When monoclinic GaAl<sub>2</sub>N<sub>3</sub> (Pm) (-0.5% uniaxial strain along [010]) is calculated with PET-MAD-S 1.6 (machine-learned potential), the volume is 10.7 Å³ per atom.
We ran DFT (PBEsol) on Y2O2Se (P-3m1) (-1% uniaxial strain along [0001]) and found that its mean electron mass is 0.62 electron masses.
When monoclinic hafnium titanate (HfTiO<sub>4</sub>) (C2/m) (-0.8% biaxial strain in the (001) plane) is calculated with DFT (PBEsol), the energy relative to the unstrained cell is 1.605 meV/atom and the mean in-plane stress, positive in tension is -2.318 GPa.
When Mo3Pt (Pm-3n) is measured, the volume is 15.50 Å³/atom (diffraction). When cubic Mo<sub>3</sub>Pt (Pm-3m) is calculated with r2SCAN meta-GGA, the volume is 15.4 Å³ per atom.
We ran DFT (PBE) on orthorhombic In<sub>2</sub>GaS<sub>3</sub> (Immm) (+0.75% biaxial strain in the (001) plane) and found that its density of states within about 0.2 eV of the Fermi level is 0.311 states/eV per atom, its energy relative to the unstrained cell is 0.573 meV/atom and its mean in-plane stress, positive in tension is 0.640 GPa.
We ran SCAN on rhombohedral Li<sub>6</sub>SbBi (R-3m) (+1% biaxial strain in the (0001) plane) and found that its hole mass (harmonic mean over directions) is 0.224 m_e and its mean in-plane stress, positive in tension is 0.915 GPa.
When orthorhombic FePtPdNi (Pmmm) is calculated with DFT-LDA, the density of states within about 0.2 eV of the Fermi level is 0.961 states/eV per atom, the mean Fermi velocity is 3.039 10⁵ m/s, the spin polarisation near the Fermi level is -56.87 % and the largest spin moment on one atom is 3.110 μB.
When tetragonal Ta<sub>2</sub>CrO<sub>6</sub> (P4<sub>2</sub>/mnm) is calculated with r2SCAN meta-GGA, the largest spin moment on one atom is 3.620 μB.
We ran optB88-vdW on Pb2SSe (Amm2) and found that its energy of formation is -0.64 eV per atom.
We ran GW (G0W0@PBE) on Hf3GeO8 (P-43m) and found that its calculated smallest direct gap is 5.962 eV.
We ran DFT (PBE) on cubic Ag<sub>2</sub>CoBi (Fm-3m) (on the lattice of Ag2CoSn) and found that its net moment is 0.34 μB per atom.
We ran MACE-MPA-0 (machine-learned potential) on MgZnO2 (R-3m) and found that its volume is 9.9 Å³ per atom.
When Fe2PtNi (P4/mmm) is calculated with r2SCAN meta-GGA, the density of states within about 0.2 eV of the Fermi level is 0.585 states/eV per atom, the mean Fermi velocity is 4.778 10⁵ m/s, the spin polarisation near the Fermi level is -52.43 % and the largest spin moment on one atom is 3.203 μB.
Measurements on unstrained La2O3 (Ia-3) find a volume of 18.62 Å³/atom (diffraction). When A-type lanthanum oxide (-1% uniaxial strain along [0001]) is calculated with PET-OMat-S+D3(BJ) (machine-learned potential), the volume is 16.1 Å³ per atom.
When rhombohedral CdBe<sub>4</sub>S<sub>4</sub>Te (R3m) is calculated with DFT (PBE), the density of states within about 0.2 eV of the Fermi level is 0.118 states/eV per atom.
When hexagonal KCaLuH<sub>6</sub> (P-6m2) is calculated with SevenNet-0 (machine-learned potential), the energy of formation is -0.39 eV per atom.